At the HSEsol level, Ba2ZrSnO6 (P4/mmm) shows a computed band gap of 4.24 eV. Experiment gives BaZr0.5Sn0.5O3 (alloy, Pm-3m) a band gap of 4.2 eV (UV-vis diffuse reflectance at room temperature).
At the r2SCAN+rVV10 level, PtUN2Br2 (Pmma) shows a formation energy of -0.64 eV per atom.
At the GGA-PBEsol level, Pb2TiVO6 (I4mm) shows a density of 7.77 g/cm³.
At the DD-r2SCANH with spin-orbit coupling level, BaZnF4 (Cmc2_1) shows an excess of the least direct gap over the band gap by DD-r2SCANH of 0.02 eV.
According to r²SCAN, LaB2N3 (P6/mmm) has a formation energy of -1.14 eV per atom.
According to r2SCAN+D4, Hf2NbTe2 (I4/mmm) has a density of 9.61 g/cm³, an energy above competing phases of -37 meV/atom and a states at Fermi level of 0.43 per eV per atom.
According to r²SCAN, H2Si3O5 (Ama2) has a density of 1.20 g/cm³, an energy above competing phases of 39 meV/atom and a cohesive energy of 5.52 eV/atom.
According to r2SCAN+rVV10, CaSiO2(OH)2 (I4cm) has a net magnetic moment of 0.00 μB per atom.
According to r2SCAN+U+rVV10, CsMnF4 (P4/mbm) has a net magnetic moment of 0.00 μB per atom.
At the HSE level, BiF5 (C2/c) shows a computed least direct gap of 4.36 eV.
According to r2SCAN+U, CePO4 (P2_1/m) has a computed band gap of 1.95 eV.
According to r²SCAN, Rb3NaPbO4 (P-1) has a mass that the first step gives off as O2 of 2.9 %.
According to r²SCAN, Ti2MoIn (Fm-3m) has a formation energy of -0.20 eV per atom.
According to HSE, NaCuO (P4/mmm) has a computed band gap of 2.02 eV.
At the r2SCAN+U level, CsFeGeO4 (Cc) shows a formation energy of -1.89 eV per atom.
At the r²SCAN level, V3Al (P4/mmm) shows a largest atomic moment of 1.86 μB, a magnetisation of 0.00 T, a size of the spin polarisation at Fermi level of 0.0 % and a lead of parallel spins over the best other order of -179 meV per magnetic atom.